Calculated properties

spinel MgIn2O4 (Fd-3m, no. 227) by r2SCAN (remark: without LO-TO splitting) => top zone-centre optical mode 597 cm^-1
ordered inverse spinel Zn2TiO4 by r2SCANh (remark: without LO-TO splitting) => top zone-centre optical mode 728 cm^-1; vs observed: Zn2TiO4 (alloy, Fd-3m): highest zone-centre phonon = 721 cm⁻¹ (295 K, polarized Raman)
pyrochlore Nd2Zr2O7 by r2SCAN (remark: without LO-TO splitting) => top zone-centre optical mode 752 cm^-1
In3GaN4 (Cm) by r2SCAN (remark: without LO-TO splitting) => top zone-centre optical mode 618 cm^-1
ScIn3S6 (I41/amd, no. 141) by r2SCAN (remark: without LO-TO splitting) => top zone-centre optical mode 373 cm^-1
Ni2FeSbO6 (R3, no. 146) by r2SCAN+U (remark: without LO-TO splitting) => top zone-centre optical mode 699 cm^-1
ordered Ge0.25Si0.75O2 (P3221, no. 154) by r2SCAN (remark: without LO-TO splitting) => top zone-centre optical mode 1170 cm^-1
Ti2SnO6 (P42/mnm) by r2SCAN (remark: without LO-TO splitting) => top zone-centre optical mode 793 cm^-1
CrN2 (P63/mmc) by r2SCAN (remark: without LO-TO splitting) => top zone-centre optical mode 1201 cm^-1
PbSiO3 (P2/c) by r2SCAN0 (remark: without LO-TO splitting) => top zone-centre optical mode 1150 cm^-1
K2MnV2O7 (P-421m, no. 113) by r2SCAN+U (remark: without LO-TO splitting) => top zone-centre optical mode 928 cm^-1
Li2ZrWO6 (R3, no. 146) by r2SCAN (remark: without LO-TO splitting) => top zone-centre optical mode 895 cm^-1
Si2ON2 (Cmc21, no. 36) by PBEsol (remark: without LO-TO splitting) => top zone-centre optical mode 1051 cm^-1
weberite-type Ca2Sb2O7 by r2SCAN (remark: without LO-TO splitting) => top zone-centre optical mode 837 cm^-1
Ca2TaMoO6 (P21/c) by r2SCAN+U (remark: without LO-TO splitting) => top zone-centre optical mode 805 cm^-1
ordered Mg0.75Zn0.25O (Cm, no. 8) by r2SCAN (remark: without LO-TO splitting) => top zone-centre optical mode 555 cm^-1